We ran DFT (PBEsol) on monoclinic In2Si2O7 in No. 12 and found that its electron effective mass is 0.35 m0.
When hexagonal CsRbMg2Br6 (cesium rubidium magnesium bromide) in No. 187 (in the CsRbMg2Cl6 lattice) is calculated with DFT (PBE), the nearest-neighbor distance averaged over all atoms is 2.843 Å and the mean bond length between the Br site and its 2 nearest neighbours is 2.636 Å.
We ran DFT (PBE) on LuNi3Al2 in P6/mmm and found that its ΔEf is -0.60 eV/atom.
We ran EAM (force field) on trigonal NiMo2 intermetallic in No. 164 (remark: doubtful: the cell is unstable against strain in DFT) and found that its B0 is 98 GPa.
We ran DFT (PBE) on tetragonal HfWO5 (hafnium tungsten oxide) in No. 107 (under 5 GPa pressure) and found that its change in cell volume is -3.795 %.
We ran PET-OMAD-S (machine-learned potential) on zinc-blende HgSe in F-43m (+4.5% biaxial strain in the (001) plane) (remark: without LO-TO splitting) and found that its top zone-centre optical mode is 124 cm^-1. Measurements on unstrained HgSe (F-43m) find a highest zone-centre phonon of 133 cm⁻¹ (90 K, Raman scattering).
When orthorhombic IrAg2NiAl4 intermetallic in No. 25 is calculated with DFT (PBEsol), the crystallographic density Dx is 8.147 g cm⁻³, the nearest-neighbor distance averaged over all atoms is 2.572 Å, the a-axis length is 2.808 Å, the cell parameter along the b axis is 4.292 Å, the unit-cell parameter c is 9.718 Å and the mean bond length between the Ag site and its 8 nearest neighbours is 2.757 Å.
When orthorhombic CoPd4Ga2 intermetallic in No. 62 is calculated with DFT (PBE), the largest local magnetic moment (spin contribution) is 1.500 μB.
We ran DFT (PBE) on trigonal Ta2W3C2N3 in No. 156 (-0.5% (0001) biaxial strain) and found that its density of states within about 0.2 eV of the Fermi energy is 0.182 states/eV per atom, its E_strained − E_unstrained is 1.376 meV atom⁻¹ and its mean biaxial stress (tension positive) is -4.131 GPa.
We ran SevenNet-l3i5 (machine-learned potential) on orthorhombic TiSi2O6 in No. 21 and found that its mean atomic volume is 16.0 Å³ per atom.
When cubic NiGaAs (nickel gallium arsenide) in No. 216 is calculated with SevenNet-0 (machine-learned potential), the lowest q = 0 optical phonon frequency ν_opt (minus sign if imaginary) is 83.78 cm^-1.
We ran PET-OMat-S (machine-learned potential) on trigonal HgSiNP in No. 156 and found that its elastic stiffness coefficient c44 is 18.62 GPa.
We ran r2SCAN meta-GGA on a sheet of GeBiSbTe4 (+3% uniaxial strain along a shortest lattice vector) (remark: doubtful) and found that its ionisation energy is 5.28 eV.
When Pd3NiGe2Si2 in Pm is calculated with DFT (PBE), the ΔEf is -0.43 eV/atom.
When a sheet of WMoSe4 (tungsten molybdenum selenide) is calculated with PW91, the ionisation energy is 5.28 eV.
We ran PBE+U on cubic NiZrF6 (nickel zirconium fluoride) in No. 225 and found that its Hill-averaged Poisson ratio is 0.328, its isotropic aggregate VP is 6.530 km/s, its shear sound speed (polycrystalline) is 3.303 km/s and its θD from elastic constants is 434.0 K.
When monoclinic FeNiB2 (iron nickel boride) in No. 14 is calculated with DFT (PBE), the density of states within about 0.4 eV of the Fermi energy is 0.494 states/eV per atom, the spin polarization near the Fermi level is -12.50 % and the largest local magnetic moment (spin contribution) is 0.229 μB.
We ran DFT (PBEsol) on monoclinic Sr4CuCoN4 (strontium copper cobalt nitride) in No. 12 (-0.5% (001) biaxial strain) and found that its E_strained − E_unstrained is 0.486 meV atom⁻¹.
We ran DFT (PBEsol) on rock salt SiC in No. 225 (+3% biaxial strain in (001), no Poisson relaxation) and found that its nearest-neighbor distance averaged over all atoms is 2.018 Å, its minimum first-shell coordination distance d_min of C is 2.018 Å and its longest C–neighbour distance in the first coordination sphere is 2.079 Å.
When orthorhombic BaSi6N8 in No. 44 (under +5.4% shear between [001] and [010]) is calculated with r2SCAN meta-GGA, the nearest-neighbor distance averaged over all atoms is 1.784 Å, the minimum first-shell coordination distance d_min of Si is 1.667 Å and the longest Si–neighbour distance in the first coordination sphere is 1.767 Å.
We ran r2SCAN meta-GGA on TiRuIrAl in P4mm (remark: without LO-TO splitting) and found that its top zone-centre optical mode is 413 cm^-1.
We ran r2SCAN meta-GGA on rhombohedral Cs3Mn2NiF9 (cesium manganese nickel fluoride) in No. 166 and found that its largest local magnetic moment (spin contribution) is 4.600 μB.
We ran r2SCAN meta-GGA on rhombohedral Al4As3Sb in No. 160 (under 2 GPa pressure) and found that its mean atomic volume is 23.8 Å³ per atom.
We ran HSE06 hybrid DFT on ScGe2SbTe5 in P3m1 (-3% biaxial strain in the (0001) plane) and found that its calculated minimum direct band gap is 0.616 eV.